Calculated properties

* ScHOSe (P2$_{1}$/m), constrained to the LuHOSe lattice: hybrid DFT (HSE06) effective mass of electrons 1.05 m_e
* SbPTe3 (C2/m): DFT (LDA) electronic density of states near the Fermi level (within about 0.2 eV) 0.089 states/eV per atom
* Y2ZnSnN4 (Pm): DFT-PBEsol bulk modulus 101 GPa
* Mo2VSe6 (C2/m): PBEsol+DMFT calculated E$_{g}$ 0.00 eV
* Cr$_{3}$Sn (Pm$\bar{3}$n): MACE-MPA-0 (machine-learned potential) ΔE$_{f}$ 0.33 eV atom⁻¹
* Ti$_{3}$IrNi$_{3}$Si$_{5}$ (R3m), +2% equibiaxial strain in (0001): PET-OMat-S (machine-learned potential) mean atomic volume 15.2 A^3/atom
* Lu$_{4}$AsTe$_{3}$ (Cmmm), at 1.5 GPa: hybrid DFT (HSE06) calculated E$_{g}$ 0.00 eV
* Ti$_{10}$ON (P$\bar{1}$), uniaxial strain ∥ [001]: +2%: DFT-PBEsol mean atomic volume 14.7 A^3/atom
* ramsdellite-type titanium(IV) oxide, uniaxial strain ∥ [010]: +1.5%: GFN1-xTB (tight binding) mean atomic volume 9.9 A^3/atom [experiment: unstrained TiO2 (Pnma): volume 11.43 Å³/atom (diffraction)]
* ordered Zr$_{6}$Al$_{0.5}$Ga$_{0.5}$O (R$\bar{3}$), +1% equibiaxial strain in (0001): DFT-PBEsol mean atomic volume 19.3 A^3/atom
* PbH$_{3}$F$_{2}$NOS (P$\bar{1}$), at 0.5 GPa: HSE06+D3 calculated minimum direct band gap 5.746 eV
* CsLaCdSe3 (Cmcm): DFT-PBEsol effective mass of electrons 0.25 m_e
* MgCu$_{2}$O$_{3}$ (Pmmn), uniaxial strain ∥ [100]: +1%: PBEsol+DMFT calculated E$_{g}$ 2.44 eV [experiment: unstrained MgCu2O3 (Pmmn): band gap 1.0 eV]
* CsCl-type CuZr, uniaxial strain ∥ [111]: +3%: DFT-PBEsol lattice parameter along the a axis 3.238 angstrom, D$_{calc}$ 7.579 g/cm³, mean nearest-neighbor separation 2.779 angstrom, shortest center-to-vertex distance in the Cu coordination polyhedron 2.779 angstrom, longest Cu–neighbour distance in the first coordination sphere 2.878 angstrom, ⟨ε$_{⊥}$⟩ -1.009 % [experiment: unstrained CuZr (amorphous): density 7.404 g/cm³; unstrained CuZr (Pm-3m): a = 3.262 Å (experimental value quoted from Pearson's handbook)]
* SrO (P63/mmc): DFT-PBEsol calculated E$_{g}$ 2.56 eV [experiment: SrO (Fm-3m): band gap 5.8 eV]
* Mg$_{4}$CdZnS$_{6}$ (P2/m): optB86b-vdW effective mass of electrons 0.31 m_e